Calculated properties

Experimentally, CuO (monoclinic (tenorite), C2/c) has a highest zone-centre phonon of 625 cm⁻¹ (powder, 300 K, Raman spectroscopy). Within BLYP, CuO (P42/mmc) (remark: without LO-TO splitting) is found to have a highest optical phonon frequency at Γ of 507 cm-1. BeZn3N2O (P4/mmm) was studied in DFT-PBEsol (remark: without LO-TO splitting), where its highest optical phonon frequency at Γ equals 1235 cm-1. pyroxene-type GaBiO3 ((010) in-plane biaxial strain of +1.5%, no out-of-plane cell relaxation) was studied in DFT-PBEsol (remark: without LO-TO splitting), where its highest optical phonon frequency at Γ equals 690 cm-1. Cd8S6TeSe (Pm) was studied in MACE-MPA-0 (machine-learned potential) (remark: without LO-TO splitting), where its highest optical phonon frequency at Γ equals 263 cm-1. Within DFT-PBEsol, CoGe2 (Pnnm) (on the lattice of IrGe2) (remark: without LO-TO splitting) is found to have a highest optical phonon frequency at Γ of 292 cm-1. Al2CuZnLi4 (Cmmm) was studied in DFT-r2SCAN (remark: without LO-TO splitting), where its highest optical phonon frequency at Γ equals 445 cm-1. Within DFT-r2SCAN, Ga3Ru2 (I4/mmm) (+1.5% uniaxial deformation along [100], cell otherwise fixed) (remark: without LO-TO splitting) is found to have a highest optical phonon frequency at Γ of 237 cm-1. Cd2Co2Ge (P-3m1) was studied in DFT-r2SCAN (remark: without LO-TO splitting), where its highest optical phonon frequency at Γ equals 262 cm-1. BaSr3Pd (Pm-3m) was studied in PET-OMAD-S (machine-learned potential) (remark: without LO-TO splitting), where its highest optical phonon frequency at Γ equals 137 cm-1. Within PET-MAD-S 1.6 (machine-learned potential), Hg4MgS3Te2 (R3m) (remark: without LO-TO splitting) is found to have a highest optical phonon frequency at Γ of 286 cm-1. In3AlN3Sb (Cm) was studied in DFT-PBEsol (remark: without LO-TO splitting), where its highest optical phonon frequency at Γ equals 628 cm-1. Sn2LaNaO6 (R3) was studied in DFT-HSE06 (remark: without LO-TO splitting), where its highest optical phonon frequency at Γ equals 773 cm-1. Within DFT-r2SCAN, Zn2La2PSbO2 (P4mm) (+3% uniaxial deformation along [100], cell otherwise fixed) (remark: without LO-TO splitting) is found to have a highest optical phonon frequency at Γ of 412 cm-1. Within DFT-PBEsol, HgCdMg2Te4 (Pm) (remark: without LO-TO splitting) is found to have a highest optical phonon frequency at Γ of 265 cm-1. Ag2CuAu3 (C2/m) (-1.5% [010] uniaxial strain) was studied in DFT-PBEsol (remark: without LO-TO splitting), where its highest optical phonon frequency at Γ equals 179 cm-1. Within DFT-HSE06, BiNa2Cs (Pmmn) (6 GPa) (remark: doubtful: the result may have an error that comes from the set-up or the analysis; without LO-TO splitting) is found to have a highest optical phonon frequency at Γ of 163 cm-1. Within PET-OMat-S (machine-learned potential), Hg6S3Se2Te (R3m) (remark: without LO-TO splitting) is found to have a highest optical phonon frequency at Γ of 255 cm-1. ScCuSi (P63/mmc) (+1.6% biaxial strain in the (0001) plane) was studied in PET-MAD-S 1.6 (machine-learned potential) (remark: without LO-TO splitting), where its highest optical phonon frequency at Γ equals 345 cm-1. Sc2CuLiSe4 (I-42m) was studied in DFT-PBEsol (remark: without LO-TO splitting), where its highest optical phonon frequency at Γ equals 324 cm-1. BaCu2TiS3Se (P1) was studied in DFT-r2SCAN (remark: without LO-TO splitting), where its highest optical phonon frequency at Γ equals 430 cm-1. Within PET-OMAD-S (machine-learned potential), Al2CoFe (Fm-3m) (15 GPa) (remark: without LO-TO splitting) is found to have a highest optical phonon frequency at Γ of 408 cm-1. Within DFT-PBEsol, SnTiBa2O6 (Fm-3m) (6 GPa) (remark: without LO-TO splitting) is found to have a highest optical phonon frequency at Γ of 794 cm-1. Within DFT-HSE06, Sn4Si3C (P3m1) (+1.5% biaxial strain in the (0001) plane) (remark: without LO-TO splitting) is found to have a highest optical phonon frequency at Γ of 552 cm-1. Au3Mo (R-3m) (in the MoPd3 lattice) was studied in DFT-HSE06 (remark: without LO-TO splitting), where its highest optical phonon frequency at Γ equals 258 cm-1.